Calculated properties

Task: estimate the DFT-LDA result for CsIrS2 (P-3m1).
Answer: bulk modulus K 90 GPa

Q: What does GGA-PBEsol give for IrLa (R-3m)?
A: The volume per atom is 29 Å³/atom.

Task: estimate the GGA-PBEsol result for Si-III (-3% biaxial strain in the (001) plane).
Answer: volume per atom 17 Å³/atom
When unstrained Si (Ia-3) is measured, the volume is 18.26 Å³/atom (diffraction).

Q: What does DFT-LDA give for Al3Fe2Ga (C2) (+1% biaxial strain in the (001) plane)?
A: The calculated minimum direct energy gap is 0.610 eV.

Q: What does r²SCAN give for TaNb3AsBi3 (Pmm2)?
A: The lowest zone-centre optic mode frequency (negative when imaginary) is 41.76 cm⁻¹.

Q: What does r²SCAN give for Cu5Ge (P2/m)?
A: The a-axis length is 3.677 Å, the unit-cell edge length b is 3.692 Å, the lattice parameter c is 5.629 Å, the theoretical density is 8.973 g cm⁻³, the average nearest-neighbor distance is 2.534 Å and the mean Ge–neighbor distance (12 nearest neighbors) is 2.580 Å.

Task: estimate the PET-OMat-S (machine-learned potential) result for AsKO3 (R-3).
Answer: single-crystal elastic constant C44 29.72 GPa, Poisson's ratio ν_H in the Hill approximation 0.249, polycrystalline P-wave velocity 5.757 km/s, aggregate shear-wave velocity V_S 3.330 km/s and Debye temperature from elastic wave velocities 458.2 K

Task: estimate the GGA-PBEsol result for Mg3Mn3Se4Te2 (P3m1) (+1% biaxial strain in the (0001) plane) (remark: not the ground state).
Answer: volume per atom 28 Å³/atom

Q: What does DFT-LDA give for FeHgNNi2 (P4/mmm) (on the lattice of FeNi2ZnN)?
A: The magnetization M is 0.4 μB/atom.

Q: What does GGA-PBEsol give for Mo2RhPt (P4/mmm)?
A: The single-crystal elastic constant C13 is 200.7 GPa, the single-crystal elastic constant C33 is 508.7 GPa, the single-crystal elastic constant C44 is 206.0 GPa, the Poisson's ratio ν_H in the Hill approximation is 0.264, the polycrystalline P-wave velocity is 6.157 km/s and the aggregate shear-wave velocity V_S is 3.485 km/s.

Q: What does GGA-PBEsol give for gamma-TiAl (P4/mmm) (remark: without LO-TO splitting)?
A: The ω_max(Γ) is 309 cm⁻¹.

Q: What does PET-MAD-S 1.6 (machine-learned potential) give for GeSi6Sn5 (P3m1)?
A: The single-crystal elastic constant C44 is 27.06 GPa, the Poisson's ratio ν_H in the Hill approximation is 0.270, the Vickers hardness (empirical model) is 4.977 GPa, the polycrystalline P-wave velocity is 4.885 km/s, the aggregate shear-wave velocity V_S is 2.741 km/s and the Debye temperature from elastic wave velocities is 305.3 K.